Calculated properties

Calculations on the (001) surface of UPt (Cmcm) (7.9 Å film) with DFT-r2SCAN yield a density of states within about 0.2 eV of the Fermi energy of 1.403 states/eV per atom, a spin polarisation in the vicinity of the Fermi level of 28.04 % and a largest single-site spin moment (m_max) of 2.486 μB.
With HISS, we obtain for a thin (110)-oriented layer of Au8Sb (approx. thickness 13 Å, Pd instead of the outermost Au) a calculated electronic band gap of 0.00 eV.
Calculations on SnSiO4 (Pc, no. 7) with DFT-r2SCAN (remark: doubtful) yield a hole eff. mass (directional harmonic avg.) of 2.725 m_0.
Calculations on a 2D sheet of GaInSe2 (P3m1, no. 156) (1-layer) with HSE06@PBE yield a calculated smallest direct gap of 2.423 eV.
With DFT-r2SCAN, we obtain for CsCoCl3 (P63/mmc) a density of states within about 0.4 eV of the Fermi energy of 0.083 states/eV per atom, a spin polarisation in the vicinity of the Fermi level of -98.42 % and a largest single-site spin moment (m_max) of 2.620 μB. In experiments on CsCoCl3 (P63/mmc), the ordered moment is 3.11 μB (single crystal, for Co, neutron diffraction).
Calculations on Sc2S3 (Fddd, no. 70) with DFT-HSE06 yield an average volume per atom of 21.3 Å^3/atom.
Calculations on Tl4C2Se5S (P1, no. 1) with revPBE0 yield a calculated electronic band gap of 2.80 eV.
With DFT-PBEsol, we obtain for Ge5Si (P2_1/m, no. 11) an average volume per atom of 22.3 Å^3/atom.
Calculations on Mn substituting for Ir (14-fold site) in Zr3Ir4 (R-3) (1 in 16) with OFR2 yield a density of states within about 0.4 eV of the Fermi energy of 0.631 states/eV per atom, a spin polarisation in the vicinity of the Fermi level of -1.62 %, a net spin magnetisation per cell of 4.828 μB and a largest single-site spin moment (m_max) of 3.942 μB.
Calculations on GaAl2Te3 (C2/m, no. 12) with PET-OMat-S (machine-learned potential) yield a ΔH_f of -0.24 eV atom⁻¹.
With PET-MAD-S 1.6+D3(BJ) (machine-learned potential), we obtain for TlHg2CsTe2Se2 (C2, no. 5) a B_0 of 14 GPa.
Calculations on the neutral P vacancy (V(P)) (site 2 of 2) in Al5InP2As4 (P3m1, no. 156) (48 atoms per supercell, pure elements as reference) with DFT-HSE06 (remark: doubtful: it includes the strain energy of another functional's geometry) yield a ΔE_f of 4.38 eV.